When Eu2CrMnBi4 in Imm2 is calculated with DFT-PBEsol, the maximum atom-resolved spin moment is 6.724 Bohr magnetons.

In the lab, Li3SbNi2O6 (C2/m) shows an ordered moment of 1.62 μB (for Ni, low-temperature neutron powder diffraction). We ran DFT-PBE on Li3SbNi2O6 in C2/m (C2/m order with 56% unlike pairs) and found that its maximum atom-resolved spin moment is 1.536 Bohr magnetons and its energy relative to the C2/m ordering with 67% unlike pairs is 38.41 meV per atom.

When FeBiI in Pmn2_1 is calculated with DFT-r2SCAN, the maximum atom-resolved spin moment is 2.342 Bohr magnetons.

We ran DFT-HSE06 on CuZnSn2O6 in R3 (at 16 GPa) and found that its maximum atom-resolved spin moment is 0.704 Bohr magnetons.

When NaCoMnO4 in Pmmn is calculated with PBE+U, the maximum atom-resolved spin moment is 3.140 Bohr magnetons.

When Mn2SSe in P3m1 (-0.8% biaxial strain in the (10-10) plane) is calculated with DFT-PBE (remark: not the ground state), the maximum atom-resolved spin moment is 4.727 Bohr magnetons, the energy difference ΔE with respect to the unstrained lattice is 0.669 meV per atom and the average in-plane stress (σxx + σyy)/2 (tensile > 0) is -0.485 GPa.

When Fe2OSe in Cmmm (+1% biaxial strain in the (001) plane) is calculated with optB86b-vdW+U, the maximum atom-resolved spin moment is 3.498 Bohr magnetons.

When NaCrSSe in R3m is calculated with PBE+U, the maximum atom-resolved spin moment is 3.106 Bohr magnetons.

When KSrVO4 in P212121 is calculated with PBE+U, the maximum atom-resolved spin moment is 0.000 Bohr magnetons.

When Mn2GeMoO7 in Cm (-2% biaxial strain in the (001) plane) is calculated with PBE+U, the maximum atom-resolved spin moment is 4.564 Bohr magnetons.

When SrFe2Ge2 in Pmmn is calculated with DFT-PBE, the maximum atom-resolved spin moment is 2.190 Bohr magnetons.

As measured, Fe2O3 (R-3c) has an ordered moment of 4.9 μB (hematite, for Fe, bulk). We ran optB88-vdW on α-iron(III) oxide in R-3c (remark: doubtful: the run may have ended in a false, metastable or unconverged electronic or spin state) and found that its maximum atom-resolved spin moment is 3.050 Bohr magnetons.